Simulation summary

When Mn7InN2 (P4/mmm) is calculated with r2SCAN, the maximum local moment m_max is 4.04 μB, the net magnetization is 0.23 T, the absolute spin polarisation at the Fermi level is 23 % and the energy change from FM to the most stable non-FM ordering is -85 meV per magnetic atom.

We ran r2SCAN on BaLa2PdO5 (P4/mbm) and found that its volume is 15.7 Å³ per atom.

When Li4Sn3Se8 (R-3m) is calculated with r2SCAN, the G-modulus is 18 GPa and the modulus of elasticity is 46 GPa.

When PbPtTe3 (P21/m) (non-spin-polarized) is calculated with r2SCAN+rVV10, the crystallographic density Dx is 9.06 g/cm³, the cohesive energy is 3.58 eV/atom and the DOS at the Fermi level is 0.188 per eV per atom.

We ran G₀W₀@r2SCAN on X2-yttrium orthosilicate (start: r²SCAN) and found that its minimum direct band gap Eg (G0W0 on r2SCAN) is 7.32 eV and its ΔEg (direct minus fundamental, G0W0 from r²SCAN) is 0.02 eV. Experimentally, Y2SiO5 (C2/c) has an optical gap of 6.69 eV (8 K).

When As on S's site in Ag2S3 (Fdd2) is calculated with the study of a defect (r2SCAN+rVV10, along one configuration coordinate), the FWHM of the defect emission band at room temperature is 0.22 eV and the defect electron-phonon coupling strength (Huang-Rhys S) is 6.1.

When Y3In5S12 (P21/m) is calculated with r2SCAN, the formation energy from the elements is -1.37 eV/atom.

When ThRh3C (Pm-3m) is calculated with r2SCAN+rVV10, the volume is 15.1 Å³ per atom.